Sn2Ga3PtY3 in #189 by MACE-MPA-0 (machine-learned potential) -> lowest zone-centre optic mode frequency (negative when imaginary) 49.98 cm⁻¹
AlAg3 in #12, (100) slab, film thickness 10.0 Å by DFT (PBEsol) -> surface energy σ 1.22 J/m^2
MgPSe3, tellurium-on-selenium substitution (Te_Se) in a sheet, 1/24 substitution by HISS -> calculated widest DOS gap near the Fermi level EF 3.391 eV, calculated HOMO-LUMO gap 3.391 eV
Nb2Cu3O8 in #2, indium-on-copper substitution (In_Cu) (site 1 of 2), 1/6 substitution by HSE06 hybrid DFT (remark: not the ground state; doubtful) -> calculated widest DOS gap near the Fermi level EF 1.751 eV; vs experimental value: Nb2Cu3O8 (P-1): band gap = 2.5 eV (film, 145 nm, 295 K, UV-vis absorption edge)
HgCd3S4 in #215, zinc-on-mercury substitution (Zn_Hg), 1/4 substitution by r2SCAN meta-GGA (remark: doubtful) -> ΔE_sub -1.49 eV
Cu3CdTi8 in #12 by r2SCAN meta-GGA -> theoretical density 5.928 g cm⁻³, mean nearest-neighbour distance 2.730 Å, unit cell dimension a 8.370 Å, unit-cell parameter b 8.350 Å, cell length c 5.880 Å, cell angle beta (conventional cell) 110.8 degrees
Na2CsH3 in #71, lead-on-sodium substitution (Pb_Na), 1/18 substitution by HSE06 hybrid DFT -> calculated HOMO-LUMO gap 1.404 eV, net μ_spin per cell 1 μ_B, largest local magnetic moment (spin contribution) 0.249 μ_B
PdPt7Ge3Si5 in #6, neutral silicon vacancy defect (Vac_Si) (site 3 of 5), 32-site supercell by DFT (PBEsol) -> density of states N(E) averaged over approximately EF ± 0.4 eV 0.240 states/eV per atom